DFT results

| formula | symmetry | system | theory | remark | result | expt. |
|---|---|---|---|---|---|---|
| orthorhombic ordered Al0.5Ga0.5As | #26 | - | RPBE+D3 | doubtful: it includes the strain energy of another functional's geometry | energy relative to the Cm ordering 0.618 meV/atom | - |
| tetragonal Sr2RuNbO6 | #87 | under biaxial strain of -1.5% in the (001) plane | PBE | - | atomic volume 12.6 Å³ per atom | - |
| rhombohedral TiSn3S8 | #166 | - | PBE | - | atomic volume 23.6 Å³ per atom | - |
| rhombohedral Zn2ScAl3O8 | #166 | - | PBE | doubtful: it includes the strain energy of another functional's geometry | formation energy from the elements -2.62 eV atom⁻¹ | - |
| hexagonal SnC | #186 | - | HSE06@PBE | - | computed minimum vertical band gap 1.387 eV | - |
| monoclinic RbBiO2 | #15 | - | AM05 | - | lowest optical-branch frequency at the BZ center (negative for an imaginary mode) 60.71 cm^-1 | - |
| rhombohedral ordered InTe0.5S0.5 | #166 | - | PET-OMat-S (machine-learned potential) | - | VRH shear modulus G 12.74 GPa; polycrystalline Young's modulus (Hill) 35.03 GPa; C11 68.77 GPa; C12 42.49 GPa; C13 37.00 GPa; C33 54.31 GPa | - |
| orthorhombic ordered Cr5InSn0.5Ge1.5 | #42 | - | PBE | - | highest spin magnetic moment among all atomic sites 2.690 μB | - |
| rhombohedral LaBiO3 | #161 | - | PBEsol | - | atomic volume 16.6 Å³ per atom | - |
| trigonal ordered LiGaSe1.5Te0.5 | #156 | - | PBE+D3 | doubtful | DOS near E_F (about ±0.2 eV) 0.212 states/eV per atom | - |
| orthorhombic ordered SnS0.5Se0.5 | #26 | - | rVV10 | - | atomic volume 27.5 Å³ per atom | - |
| orthorhombic Tl2PbSnIBr5 | #47 | - | MACE-MPA-0 (machine-learned potential) | without LO-TO splitting | highest optical phonon frequency at Γ 174 cm^-1 | - |
| orthorhombic NbW2Mo3 | #35 | under biaxial strain of +1.5% in the (010) plane | PET-MAD-S 1.6 (machine-learned potential) | - | energy relative to the unstrained structure 7.690 meV/atom; avg. in-plane stress (+ = tension) 4.956 GPa | - |
| orthorhombic PbBr2 | #64 | under biaxial strain of +1% in the (001) plane | rev-vdW-DF2 | - | energy relative to the unstrained structure 0.554 meV/atom; avg. in-plane stress (+ = tension) 0.276 GPa | - |
| trigonal InGaAlP3 | #156 | [0001], [11-20] shear strain component = +3% | HSE06@PBE | - | computed minimum vertical band gap 1.727 eV | - |
| tetragonal Pt2NiCu9 | #123 | - | EAM (force field) | - | atomic volume 11.7 Å³ per atom | - |
| orthorhombic Ni3Cu3Sn2 | #25 | uniaxial strain ∥ [001]: +0.5% | PBE | - | DOS near E_F (about ±0.2 eV) 0.523 states/eV per atom | - |
| monoclinic NbW2Mo | #6 | under 4 GPa | PBE | - | atomic volume 16.2 Å³ per atom | - |
| ZrPtPd2Ge2 | P2/m | - | PET-OMAD-S (machine-learned potential) | - | atomic volume 16.0 Å³ per atom | - |
| ZrN | P63/mmc | -1.5% biaxial strain in the (0001) plane | WC | - | DOS near E_F (about ±0.2 eV) 0.287 states/eV per atom | - |
| tetragonal NbAg | #129 | - | PW91 | - | computed band gap E_g 0.00 eV | - |
| rock-salt VH | Fm-3m | - | r2SCAN | - | atomic volume 7.6 Å³ per atom | - |
| tetragonal TiCu2Al | #123 | - | MACE-MPA-0 (machine-learned potential) | doubtful: it relaxed to a cell whose proportions differ from the given one's by over 8% | atomic volume 14.1 Å³ per atom | TiCu2Al (Fm-3m): volume 13.66 Å³/atom (diffraction) |
| CdSbTe3 | C2/m | - | r²SCAN+rVV10 | doubtful: it includes the strain energy of another functional's geometry | formation energy from the elements -0.08 eV atom⁻¹ | - |